{"formula": "2H-TaS2", "sg": "P63/mmc", "case": "+3% biaxial strain in the (0001) plane", "xc": "r2SCAN+D3(BJ)", "DOS near EF (about ±0.2 eV) [states/eV per atom]": 0.859, "ΔE vs. the undeformed cell [meV/atom]": 28.74, "direction-averaged in-plane stress σip (positive for tension) [GPa]": 7.616}
{"formula": "tetragonal SrSeO4", "sg": "I41/a", "xc": "B1WC", "calculated band-gap energy [eV]": 5.51}
{"formula": "tetragonal CdZnSi2As4", "sg": "I-4", "case": "(100) in-plane biaxial strain of +1%", "xc": "HSE06", "length of lattice vector c [Å]": 11.09, "density [g/cm³]": 4.801, "mean NN distance [Å]": 2.420, "shortest Zn–neighbor distance in the first coordination shell [Å]": 2.504, "longest center-to-vertex distance in the Zn coordination polyhedron [Å]": 2.509, "lattice strain Δd/d0 of the (100) planes [%]": -0.933}
{"formula": "trigonal Hf3Pt2", "sg": "P-3m1", "xc": "AM05", "remark": "without LO-TO splitting", "highest phonon wavenumber at q = 0 (without LO–TO splitting) [cm^-1]": 140}
{"formula": "cubic BaSrAgBi", "sg": "F-43m", "case": "at p = 2 GPa", "xc": "HSE06", "calculated band-gap energy [eV]": 0.21}
{"formula": "HP3-SiS2", "xc": "PBEsol+D3(BJ)", "cell volume per atom [Å³/atom]": 20.3, "measured": "volume = 21.34 Å³/atom (diffraction)"}
{"formula": "tetragonal NdFe2Si2", "sg": "I4/mmm", "xc": "PBEsol+SOC", "magnetic moment per atom [μB per atom]": 0.55}
{"formula": "tetragonal CsKNa2S2", "sg": "P4mm", "xc": "PBEsol", "E_f [eV per atom]": -1.09}